trigonal N₃Sc₂Y in P3̄m1 / SevenNet-l3i5 (machine-learned potential) / volume: 12.6 Å³/atom
hexagonal O₃SrTi in P6₃/mmc / PET-MAD-S 1.6 (machine-learned potential) / volume: 12.3 Å³/atom [experiment: O3SrTi (Pm-3m): volume = 11.85 Å³/atom (diffraction)]